Simulation summary

In₂NBi (P4/nmm) by SevenNet-l3i5 (machine-learned potential) → average volume per atom 22.7 Å³/atom
tetragonal Cu₂CdGeSe₄, under biaxial strain of -4.5% in the (100) plane by HSE06 hybrid DFT → average volume per atom 22.5 Å³/atom
Ca3In2O5Se (P4/mmm) by SevenNet-0 (machine-learned potential) → average volume per atom 16.6 Å³/atom
Cr₃Pt₂Pd₅ (P4/mmm) by optPBE-vdW → average volume per atom 14.4 Å³/atom
vacancy-ordered double perovskite Cs₂TeBr₆, +0.75% [001] uniaxial strain by PET-MAD-S 1.6 (machine-learned potential) → average volume per atom 37.6 Å³/atom [observed: unstrained Cs2TeBr6 (Fm-3m): volume = 35.85 Å³/atom (diffraction)]
Cs2IrBr5 (P4/mmm) by DFT (PBEsol) → average volume per atom 36.0 Å³/atom
ScAl₄N₅ (Immm), under biaxial strain of -2.4% in the (001) plane by DFT (PBEsol) → average volume per atom 8.6 Å³/atom
Mg₂Hf₂Pt₄SbAs₃ (C2), under biaxial strain of -2.4% in the (001) plane by r2SCAN meta-GGA → average volume per atom 19.1 Å³/atom
Ru₂AgCu₅ (P3m1), -1.5% [0001] uniaxial strain by LAK → average volume per atom 13.6 Å³/atom
Cd₃Hg₂S₃Te₂ (I-4m2), +2.4% [001] uniaxial strain by DFT (PBEsol) → average volume per atom 28.7 Å³/atom
GaSe (Fm-3m) by PET-OMat-S (machine-learned potential) → average volume per atom 21.3 Å³/atom [observed: GaSe (P63/mmc): volume = 24.24 Å³/atom (diffraction)]
Sr2SnO4 (Cmce) by SevenNet-0 (machine-learned potential) → average volume per atom 15.4 Å³/atom
MgCdS₂ (Pmn2₁) by DFT (PBEsol) → average volume per atom 23.6 Å³/atom
Hf₃RhFe₂Al₃ (P-62m) by MACE-MPA-0 (machine-learned potential) → average volume per atom 16.0 Å³/atom
TcAgF₆ (R-3) by DFT (PBEsol) → average volume per atom 14.5 Å³/atom
TaMo₂Se₆ (Cm), under biaxial strain of -0.8% in the (001) plane by rev-vdW-DF2 → average volume per atom 20.6 Å³/atom
Sc2CI2 (P-3m1), -0.5% biaxial strain in the (0001) plane by rev-vdW-DF2 → average volume per atom 22.7 Å³/atom
CdHgSSe (P3m1) by MS-B86bl → average volume per atom 28.0 Å³/atom
SbIn₃O₆ (P2₁/m) by DFT (PBEsol) (remark: doubtful: it relaxed to a cell whose proportions differ from the given one's by over 8%) → average volume per atom 12.8 Å³/atom
Pd₄Ni₄Pt (I4/mmm) by r2SCAN meta-GGA → average volume per atom 13.2 Å³/atom
Kr (Fm-3m), at a pressure of 6 GPa by HSE06+D3 → average volume per atom 30.9 Å³/atom
TiW2O8 (P-3m1) by HSE06+D3 → average volume per atom 15.5 Å³/atom
ScCu₅Au₄ (C2/m) by r2SCAN meta-GGA → average volume per atom 14.8 Å³/atom
Al₃SiCP₂N (P1) by r2SCAN meta-GGA → average volume per atom 14.8 Å³/atom